We ran PET-OMAD-S (machine-learned potential) on Sn5Si2C [P3m1, no. 156] (remark: without LO-TO splitting) and found that its highest phonon wavenumber at q = 0 (without LO–TO splitting) is 680 cm-1.
When Cd4SSe2Te [P-4m2, no. 115] is calculated with PET-MAD-S 1.6 (machine-learned potential), the bulk elastic modulus is 47 GPa.
We ran PET-MAD-S 1.6 (machine-learned potential) on RbLiTeCl6 [P312] and found that its shear modulus (VRH average) is 6.73 GPa, its E_Hill is 17.45 GPa, its C11 is 26.94 GPa, its C12 is 11.25 GPa, its C13 is 9.60 GPa and its C33 is 17.19 GPa.
When FeCo2AlC [P4/mmm, no. 123] is calculated with MACE-MPA-0 (machine-learned potential) (remark: without LO-TO splitting), the highest phonon wavenumber at q = 0 (without LO–TO splitting) is 586 cm-1.
When Ag2Sn [C2/c] is calculated with DFT-LDA (remark: doubtful: it includes the strain energy of another functional's geometry), the formation energy per atom is 0.01 eV atom⁻¹.
We ran HSE06 hybrid DFT on CdHgBe2Te4 [P3m1] and found that its theoretical density is 6.122 g/cm^3, its mean NN distance is 2.579 Å, its unit-cell edge length a is 4.271 Å, its unit cell dimension c is 14.44 Å and its mean Be-site bond distance (CN = 4) is 2.540 Å.
When Cd2PtO4 [Pbam, no. 55] is calculated with DFT (PBEsol), the theoretical lowest direct band-gap energy E_dir is 0.510 eV.
We ran PET-MAD-S 1.6+D3(BJ) (machine-learned potential) on TeI3 [Cm, no. 8] and found that its softest optical mode frequency at q = 0 (negative if unstable) is 20.66 cm-1.
When HgCdTe2 [Pmc21, no. 26] is calculated with HSE06 hybrid DFT, the theoretical E_gap is 0.72 eV.
When HfNiRhIn [F-43m] (on the lattice of HfRuRhIn) is calculated with DFT (PBEsol), the net magnetization is 0.00 Bohr magnetons per atom.
When MnCo5Pt2 [I4/mmm, no. 139] is calculated with MACE-MPA-0 (machine-learned potential), the softest optical mode frequency at q = 0 (negative if unstable) is 31.43 cm-1.
When CdV4GaC2 [P-6m2, no. 187] is calculated with r2SCAN+SOC, the density of states N(E) averaged over approximately EF ± 0.2 eV is 0.489 states/eV per atom.
We ran DFT (PBEsol) on Fe2CoPd2Ni [P4mm, no. 99] and found that its softest optical mode frequency at q = 0 (negative if unstable) is 86.84 cm-1.
We ran DFT (PBEsol) on baddeleyite-type NbNO (ε_biax = +1% in the (010) plane) and found that its average volume per atom is 10.7 Å³ per atom. In the lab, unstrained NbNO (P21/c) shows a volume of 10.65 Å³/atom (diffraction).
When La2Cu2GeSn [P-6m2, no. 187] is calculated with DFT-LDA, the density of states N(E) averaged over approximately EF ± 0.2 eV is 0.420 states/eV per atom.
We ran r2SCAN meta-GGA on tetragonal perovskite SrHfO3 (+3% biaxial strain in (001), no Poisson relaxation) and found that its softest optical mode frequency at q = 0 (negative if unstable) is -93.77 cm-1, its average high-frequency dielectric constant is 4.062, its static refractive index n(0) averaged over directions is 2.015 and its extraordinary minus ordinary refractive index is 0.024.
When MgNa2SiSe4 [I-42m, no. 121] is calculated with HISS+SOC, the average electron effective mass is 0.26 mₑ.
When In2NP [P3m1] (at 1 GPa) is calculated with PBE0, the theoretical E_gap is 0.41 eV.
We ran r2SCANh on Al3B2As5 [R3m, no. 160] (ε_biax = -2.4% in the (10-10) plane) and found that its average volume per atom is 18.4 Å³ per atom.
We ran PET-OMAD-S (machine-learned potential) on MgHg2Zn2Se5 [I-4m2] and found that its C44 is 23.27 GPa, its Poisson's ratio νH in the Hill approximation is 0.354, its aggregate compressional wave velocity VP is 3.527 km s⁻¹, its polycrystalline transverse sound velocity is 1.678 km s⁻¹ and its ΘD (elastic) is 190.8 K.
We ran r2SCAN+rVV10 on NiPSe3 [C2/m, no. 12] (remark: not the ground state) and found that its largest on-site spin moment is 1.363 μB.
We ran HSE06 hybrid DFT on IrPtAl2 [Fm-3m] (remark: doubtful: the cell is unstable against strain in DFT) and found that its C11 is 48.47 GPa, its C12 is 311.7 GPa and its C44 is 110.5 GPa.
When SrGaAlTe4 [P4/nbm, no. 125] is calculated with PET-OMat-S+D3(BJ) (machine-learned potential), the softest optical mode frequency at q = 0 (negative if unstable) is 35.45 cm-1.
We ran rev-vdW-DF2 on K2TaSCl5 [I4mm] and found that its average volume per atom is 26.3 Å³ per atom.